According to MACE-MPA-0 (machine-learned potential), ZnMn3O7 in R-3 (+2% biaxial strain in the (0001) plane) has a volume of 11.6 Å³/atom. Experiment gives NbN (P63/mmc) a volume of 10.55 Å³/atom (diffraction). According to RPBE, delta′-niobium nitride in P63/mmc, No. 194 has a volume of 10.9 Å³/atom. According to PBE+D3(BJ), Ga2SeS in P-6m2, No. 187 has a volume of 23.1 Å³/atom. At the DFT (PBEsol) level, Ta3Ni2Si in Fd-3m, No. 227 (at 2.5 GPa) shows a volume of 14.0 Å³/atom. According to PBE+D3(BJ), InB3N3Sb in Pmm2, No. 25 has a volume of 19.5 Å³/atom. At the DFT (PBEsol) level, cobalt digermanide in Cmce, No. 64 shows a volume of 14.0 Å³/atom. At the DFT (PBEsol) level, Pb4HgS4Se in Cm, No. 8 shows a volume of 26.1 Å³/atom. According to DFT-LDA, WSn2TaS8 in P3m1, No. 156 has a volume of 19.2 Å³/atom. At the DFT (PBE) level, Cd2STe in R3m, No. 160 shows a volume of 30.9 Å³/atom. According to PBE+D3(BJ), CdHgSbF in P-6m2, No. 187 has a volume of 26.8 Å³/atom. At the DFT (PBE) level, Pt4GeSn in P-6m2 shows a volume of 16.9 Å³/atom. At the PET-OMat-S (machine-learned potential) level, Sr3CrN3 in P63/m, No. 176 (at 2.5 GPa) shows a volume of 19.2 Å³/atom. According to MACE-MPA-0+D3(BJ) (machine-learned potential), Na3VO4 in I-42m has a volume of 14.8 Å³/atom. At the EAM (force field) level, Fe2Co7Ni in P3m1, No. 156 shows a volume of 11.2 Å³/atom. Experiment gives unstrained AuBr (P42/ncm) a volume of 28.02 Å³/atom (diffraction). At the DFT-LDA level, P-gold(I) bromide (+2% uniaxial strain along [100]) shows a volume of 25.0 Å³/atom. According to DFT (PBE), InBP2 in P-4m2 has a volume of 18.1 Å³/atom. At the PET-OMAD-S (machine-learned potential) level, AgZn3 in P-6m2, No. 187 shows a volume of 14.6 Å³/atom. According to SevenNet-0+D3(BJ) (machine-learned potential), MoSeS in C2/m (+1% biaxial strain in the (100) plane) has a volume of 19.1 Å³/atom. According to DFT (PBEsol), HfSiGe2 in P-4m2, No. 115 has a volume of 24.2 Å³/atom. At the DFT (PBEsol) level, PbGe in P63mc shows a volume of 31.3 Å³/atom. According to vdW-DF-C09, Li3Bi in P63/mmc (+2.4% uniaxial strain along [11-20]) has a volume of 21.7 Å³/atom. At the DFT (r2SCAN) level, K6ZnSe4 in P63mc, No. 186 (+0.75% biaxial strain in the (0001) plane) shows a volume of 32.5 Å³/atom. At the PET-OMAD-S (machine-learned potential) level, ZnMgSSe in P3m1, No. 156 (at 1.5 GPa) shows a volume of 22.0 Å³/atom. In the lab, K2SeBr6 (Fm-3m) at ambient pressure shows a volume of 30.91 Å³/atom (diffraction). At the DFT-LDA level, K2SeBr6 in Fm-3m (at 1 GPa) shows a volume of 27.4 Å³/atom. At the PET-MAD-S 1.6 (machine-learned potential) level, ZrNb4C2N3 in R3m, No. 160 (+1.6% biaxial strain in the (0001) plane) shows a volume of 11.6 Å³/atom. When VPd3 (I4/mmm) is measured, the volume is 14.34 Å³/atom (diffraction). At the DFT (PBE) level, L12 VPd3 (remark: not the ground state) shows a volume of 14.8 Å³/atom. According to PET-MAD-S 1.6 (machine-learned potential), Sn2CGe in P3m1 has a volume of 21.9 Å³/atom. According to MACE-MPA-0 (machine-learned potential), V2HfSi in Fm-3m, No. 225 (+2% uniaxial strain along [001]) has a volume of 14.9 Å³/atom. Measurements on V (Im-3m) at ambient pressure find a volume of 13.88 Å³/atom (diffraction). According to PET-MAD-S 1.6 (machine-learned potential), body-centered cubic vanadium (at 10 GPa) has a volume of 12.5 Å³/atom. According to PW91, HfZrN2 in P4/mmm, No. 123 has a volume of 11.9 Å³/atom. When GaInO3 (P63/mmc) is measured, the volume is 11.42 Å³/atom (diffraction). According to PET-OMAD-S (machine-learned potential), hexagonal GaInO3 in P63/mmc, No. 194 has a volume of 11.6 Å³/atom. According to MACE-MPA-0 (machine-learned potential), Nb3Mo3CoAg in R3, No. 146 (+1.5% biaxial strain in the (0001) plane) has a volume of 16.3 Å³/atom.